Calculations on a freestanding sheet of ordered NbSe<sub>0.5</sub>Te<sub>1.5</sub> (uniaxially strained by -0.8% along a shortest lattice vector) with LDA yield a computed bandgap of 0.00 eV.

Calculations on Cu<sub>3</sub>Ni<sub>2</sub> in C2/m with LDA (remark: doubtful) yield an average DOS within approximately ±0.2 eV of the Fermi level of 0.770 states/eV per atom.

Calculations on HfZrO4 in Pmmn (+2% biaxial strain in the (001) plane, other dimensions held) with PBEsol yield a computed minimum direct energy gap of 3.915 eV.

Calculations on Al<sub>2</sub>GaInS<sub>6</sub> in Pm with MACE-MPA-0 (machine-learned potential) yield a cell volume per atom of 24.4 Å³/atom.

Calculations on VS<sub>2</sub> in P-3m1 with PBE+D3(BJ) yield an average DOS within approximately ±0.2 eV of the Fermi level of 0.697 states/eV per atom and an average electron speed at the Fermi level of 3.352 10⁵ m/s.

Calculations on ordered Mg<sub>0.75</sub>Zn<sub>0.25</sub>O in Cm with HSE06@PBE yield a computed bandgap of 3.95 eV.

With PBE, we obtain for Mn<sub>6</sub>Ti<sub>6</sub>B in Fd-3m an a of 11.18 Å.

Measurements on AlN (F-43m) find an electronic permittivity of 4.2 (zinc blende). Measurements on AlN (P63mc) find a refractive index of 2.11 (at 1550 nm, 300 K). With PBE, we obtain for AlN in F-43m a direction-averaged optical dielectric constant of 4.621, a directionally averaged long-wavelength refractive index of 2.150 and a linear birefringence (e-ray index minus o-ray index) of 0.000.

With PBEsol, we obtain for α-Sn an average DOS within approximately ±0.2 eV of the Fermi level of 0.071 states/eV per atom.

Experimentally, Si0.5Ge0.5 (diamond-type random alloy, Fd-3m) has a highest zone-centre phonon of 490 cm⁻¹ (film, 300 K, Raman scattering). With PBEsol, we obtain for ordered Si<sub>0.5</sub>Ge<sub>0.5</sub> in P3m1 (biaxially strained by +1.2% in the (0001) plane) (remark: without LO-TO splitting) a top zone-centre optical mode of 464 cm-1.

With EAM (force field), we obtain for WTa in Cmmm (biaxially strained by -2.4% in the (100) plane) a cell volume per atom of 16.4 Å³/atom.

With PBEsol, we obtain for LuYOsMg in F-43m (remark: without LO-TO splitting) a top zone-centre optical mode of 269 cm-1.

Calculations on ordered Zr<sub>0.25</sub>Ti<sub>0.75</sub>O<sub>2</sub> in Cm (biaxially strained by +1% in the (010) plane) with PBEsol yield a computed bandgap of 2.36 eV.

Calculations on CSi<sub>3</sub> in R3m with PBEsol yield a lowest zone-center optical phonon frequency (negative if imaginary) of 137.0 cm-1.

With PBEsol, we obtain for AlInO<sub>3</sub> in R32 (biaxially strained by +0.5% in the (0001) plane) an out-of-plane strain ε<sub>⊥</sub> for the (0001) orientation of -0.418 %.

Calculations on Au2HgSnTe4 in I-42m (at 1 GPa) with PET-OMAD-S (machine-learned potential) yield a cell volume per atom of 32.2 Å³/atom.

With r2SCAN, we obtain for FeCoAl2 in Fm-3m a cell volume per atom of 11.4 Å³/atom.

Calculations on FeRbSiO<sub>4</sub> in Pna2<sub>1</sub> with PBE+U yield a magnetic moment of 0.00 μB/atom.

Calculations on HgCdSSe in P3m1 (uniaxially strained by +0.8% along [0001]) with MACE-MPA-0 (machine-learned potential) yield a lowest zone-center optical phonon frequency (negative if imaginary) of 28.91 cm-1.

With AM05, we obtain for GeSi3O8 in Immm an electron effective mass of 0.40 m₀.

With revTPSS, we obtain for NbMo2GeSi5 in Cm an average DOS within approximately ±0.2 eV of the Fermi level of 0.310 states/eV per atom.

Calculations on TiZnO<sub>3</sub> in Pm-3m with PET-OMat-S (machine-learned potential) yield a cell volume per atom of 11.4 Å³/atom.

With PBEsol, we obtain for Ta<sub>2</sub>ScLaO<sub>8</sub> in Cm (uniaxially strained by -1% along [100]) a computed minimum direct energy gap of 3.656 eV.

Calculations on ordered Hf<sub>0.5</sub>Zr<sub>0.5</sub> in P-6m2 (at a pressure of 4.5 GPa) with PBE yield an a of 3.170 Å, a unit-cell parameter c of 5.065 Å, a density ρ of 10.16 g/cm3, an average nearest-neighbour interatomic distance of 3.124 Å, a minimum first-shell coordination distance d<sub>min</sub> of Zr of 3.124 Å and a distance from zirconium to the furthest atom in its first coordination sphere of 3.170 Å.

With PBEsol, we obtain for SnSi<sub>2</sub>C<sub>3</sub> in Cm a cell volume per atom of 15.5 Å³/atom.

Calculations on GaInPSb in Pmm2 with r2SCAN yield an enthalpy of formation of -0.25 eV per atom.

Experimentally, unstrained NaFe2O3 (P-3m1) has a volume of 10.42 Å³/atom (diffraction). Calculations on NaFe2O3 in P-3m1 (-0.75% uniaxial strain along [1-100]) with MACE-MPA-0 (machine-learned potential) (remark: not the ground state) yield a cell volume per atom of 11.1 Å³/atom.

Calculations on ZrSi<sub>3</sub>O<sub>8</sub> in P3m1 with PBEsol yield a cell volume per atom of 20.0 Å³/atom.

Calculations on KBiZr2O6 in P4/mmm with r2SCAN yield a cell volume per atom of 14.1 Å³/atom.

Calculations on TiTaN<sub>2</sub> in P4/mmm (biaxially strained by +2.4% in the (001) plane) with r2SCAN yield a computed bandgap of 0.00 eV.

Calculations on a freestanding sheet of TiZrTaS<sub>6</sub> with r2SCAN yield an average DOS within approximately ±0.2 eV of the Fermi level of 0.439 states/eV per atom.

With PBEsol, we obtain for Co<sub>2</sub>MoTa in Cmmm a cell volume per atom of 13.0 Å³/atom.